Simulation summary

GeAs (C2/m) / hybrid DFT (HSE06) / theoretical E_g^dir: 1.26 eV / bandgap calculated with spin–orbit coupling (SOC): 1.25 eV; vs experiment: band gap 0.8 eV (monoclinic layered, single crystal, 77 K, scanning tunnelling spectroscopy)
NiCrP2S6 (P21, #4) / hybrid DFT (HSE06) / theoretical E_g^dir: 1.13 eV
Cs3Ca2Br2Cl5 (I4/mmm, #139) / hybrid DFT (HSE06) / theoretical E_g^dir: 6.23 eV
orthorhombic perovskite NdGaO3 / hybrid DFT (HSE06) (remark: 4f levels left out) / theoretical E_g^dir: 5.67 eV; vs experiment: smallest direct gap 6.29 eV (generalized ellipsometry)
AuVO3 (Pbcm) / hybrid DFT (HSE06) / theoretical E_g^dir: 1.08 eV
MgZnAl2GeTe3 (P21, #4) / hybrid DFT (HSE06) / theoretical E_g^dir: 1.98 eV / mass per unit volume: 4.29 g/cm^3 / decomposition energy (negative if stable): 38 meV per atom
CaY2AlO5Cl (P4/nmm, #129) / hybrid DFT (HSE06) / theoretical E_g^dir: 5.28 eV
Mg3AsN (P63/mmc, #194) / hybrid DFT (HSE06) / theoretical E_g^dir: 1.88 eV / bandgap calculated with spin–orbit coupling (SOC): 1.81 eV